Calculations on face-centered cubic iridium with r2SCAN+rVV10 yield a DOS within ~0.2 eV of E_F of 0.900 states/eV per atom, a ⟨v_F⟩ of 7.968 10⁵ m/s, a Drude ħω_p (rms average over x, y and z) of 10.74 eV and a bulk resistivity × MFP, directional mean of 3.735 10⁻¹⁶ Ω m². Measurements on Ir (Fm-3m) find a product of resistivity and mean free path of 3.8 10⁻¹⁶ Ω m² (film, 295 K, by Fuchs' model, Fuchs-Sondheimer fit of resistivity against thickness).

Calculations on GaGe in P6₃/mmc (keeping the SnGe lattice) with r2SCAN meta-GGA yield a DOS within ~0.2 eV of E_F of 0.576 states/eV per atom and a ⟨v_F⟩ of 9.542 10⁵ m/s.

Calculations on HfMoCN in P3m1 with revPBE yield a DOS within ~0.2 eV of E_F of 0.358 states/eV per atom and a ⟨v_F⟩ of 3.558 10⁵ m/s.

With optB88-vdW, we obtain for SnMoSe₄ in P6̄m2 a DOS within ~0.2 eV of E_F of 0.316 states/eV per atom, a G_VRH of 14.32 GPa, an E_Hill of 38.38 GPa, a single-crystal elastic constant C11 of 109.0 GPa, a single-crystal elastic constant C12 of 36.39 GPa and a single-crystal elastic constant C13 of 19.41 GPa.

With DFT-LDA, we obtain for Hf2ZrTiN4 in C2/m a DOS within ~0.2 eV of E_F of 0.362 states/eV per atom.

With DFT (PBE), we obtain for Au2PbP2 in Cmcm a DOS within ~0.2 eV of E_F of 0.323 states/eV per atom.

With DFT (PBE), we obtain for CdMnBi₂ in P4/nmm (remark: not the ground state) a DOS within ~0.2 eV of E_F of 0.643 states/eV per atom, a spin polarisation of the electronic states near the Fermi level of -33.97 % and a highest spin moment of any atom of 3.862 μB.

With DFT (PBE), we obtain for Sr₂Co₂O₅ in P4/mmm (in the ferromagnetic phase) a DOS within ~0.2 eV of E_F of 0.652 states/eV per atom, a spin polarisation of the electronic states near the Fermi level of -87.46 % and a highest spin moment of any atom of 2.238 μB. Measurements on SrCoO2.5 (Ima2) find an ordered moment of 3.12 μB (for Co, give or take 0.13, the larger of two, on the octahedral site, at 10 K, by neutron diffraction, on a powder).

With r2SCAN meta-GGA, we obtain for WCoCuAl in P4mm (uniaxial [100] strain of +2%) a DOS within ~0.2 eV of E_F of 0.501 states/eV per atom, a ⟨v_F⟩ of 3.987 10⁵ m/s, an energy relative to the unstrained structure of 3.222 meV atom⁻¹ and a stress along the uniaxial loading direction (positive for tension) of 3.927 GPa.

With DFT (PBE), we obtain for PtPdNi₂Si₄ in Pm (biaxial ε_∥ = -1%, (001) plane) a DOS within ~0.2 eV of E_F of 0.314 states/eV per atom, an energy relative to the unstrained structure of 2.199 meV atom⁻¹ and a half-trace of the in-plane stress tensor (compression negative) of -2.519 GPa.

Calculations on CoPtNi₂Si₄ in Pm ((001) plane strained biaxially by +2.4%, remaining dimensions unchanged) with DFT (PBEsol) yield a DOS within ~0.2 eV of E_F of 0.299 states/eV per atom, an energy relative to the unstrained structure of 19.16 meV atom⁻¹ and a half-trace of the in-plane stress tensor (compression negative) of 9.630 GPa.

With r2SCAN meta-GGA, we obtain for Be₂YNbSi₂ in P3̄m1 (biaxial ε_∥ = -1%, (0001) plane) a DOS within ~0.2 eV of E_F of 0.193 states/eV per atom.

Calculations on 3R-niobium(IV) selenide with GFN1-xTB (tight binding) yield a DOS within ~0.2 eV of E_F of 1.490 states/eV per atom and a ⟨v_F⟩ of 1.228 10⁵ m/s.

Calculations on Ti4WC5 in R-3m with DFT (PBEsol) yield a DOS within ~0.2 eV of E_F of 0.248 states/eV per atom.

With DFT (PBEsol), we obtain for CuBi in R3̄m (keeping the CuIn lattice) a DOS within ~0.2 eV of E_F of 0.318 states/eV per atom and a ⟨v_F⟩ of 13.46 10⁵ m/s.

With DFT-LDA, we obtain for γ′-tetranickel nitride ((110) plane strained biaxially by +1%, remaining dimensions unchanged) a DOS within ~0.2 eV of E_F of 1.578 states/eV per atom, a spin polarisation of the electronic states near the Fermi level of -35.31 %, a highest spin moment of any atom of 0.579 μB, an energy relative to the unstrained structure of 3.058 meV atom⁻¹ and a half-trace of the in-plane stress tensor (compression negative) of 5.305 GPa.

With DFT (PBE), we obtain for Ni2B in I4/mcm (+1% biaxial strain in the (110) plane) a DOS within ~0.2 eV of E_F of 0.628 states/eV per atom, an energy relative to the unstrained structure of 2.290 meV atom⁻¹ and a half-trace of the in-plane stress tensor (compression negative) of 4.163 GPa.

With r2SCAN meta-GGA, we obtain for VN in P-6m2 (on the lattice of NbN) (remark: doubtful) a DOS within ~0.2 eV of E_F of 0.154 states/eV per atom.

With DFT-LDA, we obtain for MoAg in Cmmm (uniaxial [001] strain of -1%) a DOS within ~0.2 eV of E_F of 0.706 states/eV per atom and a ⟨v_F⟩ of 5.670 10⁵ m/s.

With DFT (PBE), we obtain for PbSi₂Ge₃ in I4̄m2 (keeping the SnSi₂Ge₃ lattice) (remark: doubtful) a DOS within ~0.2 eV of E_F of 0.050 states/eV per atom.

With DFT (PBE), we obtain for SbVC2 in P63mc a DOS within ~0.2 eV of E_F of 0.590 states/eV per atom.

With DFT (PBEsol), we obtain for Ni3Cu3InBi in Pm a DOS within ~0.2 eV of E_F of 0.531 states/eV per atom.

Calculations on Mo₂RhNiAl₄ in R3̄m (P = 12 GPa) with DFT (PBE) yield a DOS within ~0.2 eV of E_F of 1.035 states/eV per atom.

With DFT (PBEsol), we obtain for W2Mo5 in C2/m (at 7.5 GPa) a DOS within ~0.2 eV of E_F of 0.557 states/eV per atom.

With PBE+D3, we obtain for LiIn in R3̄m a DOS within ~0.2 eV of E_F of 0.449 states/eV per atom.

With DFT (PBEsol), we obtain for HfTi₂NiSi₄ in Pm (biaxial ε_∥ = -3%, (010) plane) a DOS within ~0.2 eV of E_F of 0.507 states/eV per atom, an energy relative to the unstrained structure of 20.35 meV atom⁻¹ and a half-trace of the in-plane stress tensor (compression negative) of -7.682 GPa.

With WC, we obtain for B₂NAs in R3m a DOS within ~0.2 eV of E_F of 0.054 states/eV per atom.

With r2SCAN meta-GGA, we obtain for MoNi₄ in I4/m (biaxial ε_∥ = +1.5%, (001) plane) a DOS within ~0.2 eV of E_F of 0.983 states/eV per atom.

With DFT (PBE), we obtain for KNaFe4As4 in Cmmm (spins alternating (001) planes) a DOS within ~0.2 eV of E_F of 0.727 states/eV per atom, a spin polarisation of the electronic states near the Fermi level of -65.14 %, a highest spin moment of any atom of 1.750 μB and an E − E_FM (reference started ferromagnetic) of -13.89 meV per Fe atom.

With DFT (PBEsol), we obtain for scandium monobismuthide (ScBi) in Fm3̄m a DOS within ~0.2 eV of E_F of 0.199 states/eV per atom, a ⟨v_F⟩ of 6.372 10⁵ m/s, a G_VRH of 33.13 GPa, an E_Hill of 85.03 GPa, a single-crystal elastic constant C11 of 152.1 GPa and a single-crystal elastic constant C12 of 22.10 GPa.

Calculations on delta′-niobium(III) nitride with DFT (PBEsol) yield a DOS within ~0.2 eV of E_F of 0.292 states/eV per atom and a ⟨v_F⟩ of 4.569 10⁵ m/s.

With r2SCAN meta-GGA, we obtain for LaHg₂ in P6/mmm (keeping the LaGa₂ lattice) a DOS within ~0.2 eV of E_F of 1.102 states/eV per atom and a ⟨v_F⟩ of 3.890 10⁵ m/s.